Calculated properties

Formula	Symmetry	Case	Method	Remark	Result	experimental value
PdRuSi2	P21/m, No. 11	-	r2SCAN+rVV10	-	computed band-gap energy 0.00 eV	-
Ag2TaNbO6	R3, No. 146	+3.6% biaxial strain in the (0001) plane	PBEsol	-	mean atomic volume 12.4 A^3/atom	-
AuCuSn8	C222	-	PET-OMat-S (machine-learned potential)	-	formation energy -0.04 eV atom⁻¹	-
diamond cubic Si	Fd-3m	-	PW91	-	mean atomic volume 20.4 A^3/atom	volume = 20.02 Å³/atom (diffraction)
As2SiTeO8	Pm, No. 6	-	rev-vdW-DF2	-	average Te-site bond length (4 nearest neighbors) 2.011 Å	-
WMoS4	-	2D sheet, +2.25% biaxial strain in its plane	PBE	-	ionisation energy 5.70 eV	-
Ti2MoN3	Immm, No. 71	at 8 GPa	r2SCAN	-	lattice parameter a 2.958 Å; lattice parameter b 4.232 Å; unit-cell edge length c 9.079 Å; calculated density 6.829 g/cm3; average nearest-neighbor distance 2.085 Å; minimum first-shell coordination distance d_min of Ti 2.063 Å	-
Ta2NbSi6	C222, No. 21	+1% biaxial strain in the (001) plane	PET-OMat-S (machine-learned potential)	-	mean atomic volume 15.0 A^3/atom	-
Y3Si6N11	P4bm	-2.25% biaxial strain in the (110) plane	PBEsol	-	orientationally averaged effective hole mass (harmonic average) 1.499 mₑ; strain energy 13.55 meV per atom; mean in-plane normal stress in the tension-positive convention -8.111 GPa	-
RePtS2Te2	Imm2, No. 44	+1% biaxial strain in the (100) plane	PBEsol	-	density of states N(E) averaged over approximately E_F ± 0.4 eV 0.472 states/eV per atom; strain energy 1.086 meV per atom; mean in-plane normal stress in the tension-positive convention 0.763 GPa	-
In4BP5	Cm, No. 8	-	PBE	doubtful: the gap is so narrow that the bands may be inverted	orientationally averaged effective hole mass (harmonic average) 0.121 mₑ	-
B20-type manganese monogermanide	-	-	PBEsol	-	lattice parameter a 4.682 Å; calculated density 8.256 g/cm3; average nearest-neighbor distance 2.386 Å	a = 4.795 Å (B20 (FeSi type), X-ray powder diffraction)
AgPd3Zn4	R-3m, No. 166	at 4 GPa	PET-OMat-S (machine-learned potential)	-	mean atomic volume 14.8 A^3/atom	-
CdHgSSe	R3m	-4.5% biaxial strain in the (0001) plane, other dimensions held	HSE06	-	computed direct gap E_g,dir 0.903 eV	-
TiSnSSe3	-	2D sheet	LDA	-	E_vac − E_F 5.67 eV	-
rock salt rubidium hydride	Fm-3m, No. 225	-3% biaxial strain in the (001) plane	PBE	-	computed band-gap energy 2.84 eV	unstrained RbH (Fm-3m): optical gap = 4.91 eV (at an unstated temperature, by optical transmission)
Hf2ZrSiO8	Cmm2, No. 35	-	PBE	-	calculated density 7.245 g/cm3; average nearest-neighbor distance 1.935 Å; lattice parameter a 6.663 Å; lattice parameter b 6.667 Å; unit-cell edge length c 6.236 Å; average Zr-site bond length (6 nearest neighbors) 2.101 Å	-
WPt3	I4/mmm	-2.25% biaxial strain in the (001) plane	EAM (force field)	-	lowest ω_opt(Γ) (< 0 if imaginary) 85.65 1/cm	-
Ga3As2Sb	Imm2, No. 44	on the lattice of In3As2Sb	PET-OMAD-S (machine-learned potential)	-	bulk modulus B_0 18 GPa	-
Sr2PdO3	Immm, No. 71	+1.5% biaxial strain in the (100) plane	PBE	-	maximum first-shell O–neighbour separation r_max 2.081 Å; ε_⊥ (normal to the (100) plane) -0.907 %	-
Ba4HgSnS6	P-3m1, No. 164	-	PET-OMat-S (machine-learned potential)	without LO-TO splitting	top zone-centre optical mode 232 1/cm	-
dibismuth tetroxide	Fm-3m, No. 225	-	PBEsol	-	density of states N(E) averaged over approximately E_F ± 0.4 eV 0.568 states/eV per atom	-
rutile zinc(II) fluoride	P42/mnm, No. 136	+0.8% uniaxial strain along [100]	mBJ	-	orientationally averaged effective hole mass (harmonic average) 2.774 mₑ	-
Ti3Ru8Al	R3m	-	revPBE	-	density of states N(E) averaged over approximately E_F ± 0.4 eV 1.114 states/eV per atom	-